K3Nb2O9Ta (space group Amm2, orthorhombic), biaxial ε∥ = +4.5%, (100) plane by DFT-PBEsol → me* 0.62 m0
Al3B8Mg (space group Pmmm, orthorhombic) by DFT-PBE → ΔEf -0.10 eV atom⁻¹
rock salt LaSb by AM05 → volume per atom 33.8 Å3/atom; vs measured: volume 33.93 Å³/atom (diffraction)
Co4Nb3Ti (space group P4/mmm, tetragonal) by DFT-PBE → DOS near EF (about ±0.2 eV) 0.905 states/eV per atom, spin polarisation of the electronic states near the Fermi level 38.78 %, largest atomic spin magnetic moment 1.316 μ_B
CoMg3O4 (space group Pm, monoclinic) by DFT-PBEsol → me* 0.40 m0
ordered Ge0.5Si0.5O2 (space group Cmmm, orthorhombic), +2% (001) biaxial strain, out-of-plane dimension fixed by DFT (LDA) → computed band gap 2.47 eV
wurtzite BN by GLLB-SC → computed Eg (direct) 10.82 eV; vs measured: BN (hexagonal (layered), P63/mmc): smallest direct gap 6.42 eV (film, 300 K, photocurrent excitation spectroscopy)
ordered Ge0.75Si0.25O2 (space group C2/m, monoclinic), -0.8% uniaxial deformation along [001] by DFT-PBEsol → me* 0.28 m0
Nb by DFT-PBEsol → volume per atom 17.5 Å3/atom; vs measured: volume 18.56 Å³/atom (diffraction)
Co9Sn2Sr (space group P4/mbm, tetragonal) by DFT-PBE → lattice parameter along the a axis 8.265 Å, unit cell dimension c 4.971 Å
zinc blende HgTe by DFT-r2SCAN (remark: without LO-TO splitting) → highest Γ-point phonon frequency 102 cm^-1; vs measured: HgTe (zinc blende, F-43m): highest zone-centre phonon 116 cm⁻¹ (film, 1.5 K, resonant Raman scattering)
cubic Cl3CsGe by AM05 → volume per atom 29.5 Å3/atom
ordered ZnSn0.5Si0.5O3 (space group R3, rhombohedral) by DFT-PBEsol → harmonic mean of the directional hole effective masses 2.190 m0
Li2AgBi (space group Fm-3m) by DFT (LDA) → volume per atom 17.1 Å3/atom; vs measured: Li2AgBi (F-43m): volume 19.10 Å³/atom (diffraction)
Co2MoAl (space group Fm-3m) by LAK → net magnetic moment μ 0.75 μ_B/atom
CGe9 (space group R3m, rhombohedral) by DFT-PBE → softest optical mode frequency at q = 0 (negative if unstable) 47.06 cm^-1
AlTaO4 (space group I41md) by DFT (LDA) (remark: doubtful: it includes the strain energy of another functional's geometry) → energy relative to the C2/m phase 24.18 meV atom⁻¹
Bi2Sb4SeTe8 (space group Cm, monoclinic) by r2SCAN+rVV10 (remark: doubtful) → me* 0.15 m0
InSn (space group P6_3/mmc, hexagonal) by DFT-PBE → DOS near EF (about ±0.2 eV) 0.522 states/eV per atom, average vF 10.05 10⁵ m/s
Co2NiPt (space group I4/mmm) by DFT-PBEsol → ΔEf -0.05 eV atom⁻¹
CIn (space group Fm-3m, cubic) by PET-OMat-S (machine-learned potential) → ΔEf 1.44 eV atom⁻¹
Be4O7Te (space group F-43m, cubic), under 3 GPa by PBE0@PBE → computed Eg (direct) 4.149 eV
Co2NiSi4Ti2 (space group P3m1, trigonal), biaxial ε∥ = +1.5%, (11-20) plane by DFT-PBE → DOS near EF (about ±0.2 eV) 0.486 states/eV per atom
rock salt GeS by LDA+SOC (remark: doubtful: so small a gap may close between the k-points) → computed band gap 0.08 eV; vs measured: GeS (Pnma): band gap 1.6 eV